Computed values

The neutral point defect C_i in CaF2-type NiSi2 (24-atom cell, Ni-rich) was studied in AM05 (remark: doubtful: it includes the strain energy of another functional's geometry), where its formation energy E_f equals 3.92 eV.
Within PBE+D3(BJ), the (100) surface of In2AlSb3 (I-4m2) (4.5 Å film) (remark: doubtful: it includes the strain energy of another functional's geometry) is found to have a surface energy of 0.55 J/m^2.
Within LDA, the (100) surface of tetragonal YC2 (I4/mmm) (9.1 Å film) is found to have an electron work function of 3.64 eV.
Within GGA-PBEsol, rhombohedral LiGdSe2 (R-3m) is found to have a net spin moment of 1.75 μB per atom.
Within revPBE, a (111) thin film of SrF2 (about 10 Å thick, with Cl for the outermost F) is found to have a CBM depth below vacuum of 2.71 eV.
trigonal ZnHg3S2Te2 (P3m1) was studied in Stillinger-Weber (force field) (remark: doubtful: the cell and its end members may not have kept one structure), where its formation energy referenced to the P3m1 phases of Zn2STe and Hg2STe equals -4.101 meV atom⁻¹.
Within r2SCAN+rVV10, an isolated sheet of hexagonal BN (P-6m2) (5 layers) is found to have an E_vac − E_VBM of 6.02 eV.
a tetragonal RuCoSi2(1 1 0) slab (P4/mmm) (6.2 Å film) was studied in GGA-PBE, where its D(E) averaged from about 0.2 eV below to about 0.2 eV above E_F equals 0.432 states/eV per atom.
cubic LiZnP (F-43m) was studied in BLYP, where its bulk modulus equals 55 GPa.
tetragonal Fe2Pt3Ni3 (P4mm) was studied in vdW-DF-cx, where its D(E) averaged from about 0.4 eV below to about 0.4 eV above E_F equals 0.958 states/eV per atom, its spin polarisation near the Fermi level equals -47.85 % and its maximum site-projected spin moment equals 3.070 Bohr magnetons.
Within GGA-PBE, a rhombohedral AlBAsSb(11-20) slab (R3m) (7.8 Å film) is found to have an E_vac − E_VBM of 4.67 eV.
The neutral point defect V_Al in monoclinic Y2AlSi2 (C2/m) (under +1.5% of biaxial strain in the (001) plane, 35-atom cell) was studied in r²SCAN, where its D(E) averaged from about 0.4 eV below to about 0.4 eV above E_F equals 0.465 states/eV per atom.
Within GGA-PBE, the point defect Br_Se in a sheet of ordered AlSe0.5S0.5 (1 in 9) (remark: doubtful) is found to have an electron work function of 3.97 eV.
gray tin (Sn) was studied in PET-MAD-S 1.6 (machine-learned potential), where its atomic volume equals 35.6 Å³ per atom. As measured, it has a volume of 34.19 Å³/atom (diffraction).
Within r2SCAN+rVV10, a (110) thin film of BP (about 11 Å thick) is found to have an E_vac − E_VBM of 5.79 eV.
A neutral Ca interstitial in Ca6N2SbAs (Fm-3m) (30-atom cell, from the pure elements) was studied in MACE-MPA-0+D3(BJ) (machine-learned potential), where its formation energy E_f equals 2.18 eV.
Within LDA, a (001) thin film of RbF (about 11 Å thick, with Ag for the outermost Rb) is found to have an E_vac − E_VBM of 6.76 eV.
Within GGA-PBE, a fcc Rh(0 0 1) slab (15.2 Å film) is found to have a theoretical band gap E_g of 0.00 eV. As measured, bulk Rh (Fm-3m) has a band gap of 0 eV (a metal, no gap).
Within GGA-PBE, omega-Ti is found to have an atomic volume of 17.1 Å³ per atom. In experiments on Ti (P63/mmc), the volume is 17.66 Å³/atom (diffraction).
Within PW91, the (11-20) surface of AgInTe2 (R3m) (4.4 Å film) is found to have an E_vac − E_VBM of 4.69 eV.
Within CHGNet 0.3.0 (machine-learned potential), the (001) surface of RuO2 (P42/mnm) (7.7 Å film) is found to have a surface energy of 1.18 J/m^2.
The point defect Ga_Si (next to 4 Ir and 6 Si) in trigonal CoIr2Si6 (P-3m1) (1 in 24) was studied in MACE-MPA-0 (machine-learned potential), where its substitution energy E_sub equals 0.04 eV.
an AuCu3-type LaBi3(1 1 1) slab (5.8 Å film) was studied in r²SCAN (remark: doubtful: it includes the strain energy of another functional's geometry), where its surface energy equals 0.48 J/m^2.
Within r²SCAN, Y2LuScO6 (R3) is found to have an electron band mass of 0.70 m₀.
a trigonal ordered Cd0.5Hg0.5Te(11-20) slab (P3m1) (9.2 Å film) was studied in HSE06+D3(BJ), where its E_vac − E_VBM equals 5.66 eV.
The point defect Sn_As in orthorhombic InGa2P2As (Imm2) (1 in 5) was studied in PBE+D3 (remark: doubtful: it includes the strain energy of another functional's geometry), where its substitution energy E_sub equals 1.55 eV.
Within GGA-PBEsol, the neutral point defect Cu_As in tetragonal ZrCuSiAs (P4/nmm) (32-atom cell, from the pure elements) is found to have a formation energy E_f of 1.76 eV.
Within r²SCAN, a rhombohedral InGaMgO4(11-20) slab (R3m) (5.0 Å film) is found to have a CBM depth below vacuum of 3.88 eV.
Within AM05, an isolated sheet of PdTa2S3TeSe2 is found to have a D(E) averaged from about 0.4 eV below to about 0.4 eV above E_F of 0.224 states/eV per atom.
The point defect Lu_Sc in hexagonal ScCd3 (P6_3/mmc) (1 in 6) was studied in GGA-PBE, where its D(E) averaged from about 0.4 eV below to about 0.4 eV above E_F equals 0.557 states/eV per atom.
The point defect Pb_Al (next to 2 As and 2 P) in triclinic Ga3Al3P5As (P1) (1 in 6) was studied in GGA-PBEsol (remark: doubtful: it includes the strain energy of another functional's geometry), where its substitution energy E_sub equals 2.45 eV.
Within LDA, monoclinic Sc2GaPO7 (Cm) is found to have a hole effective mass (harmonic mean over directions) of 2.610 m₀.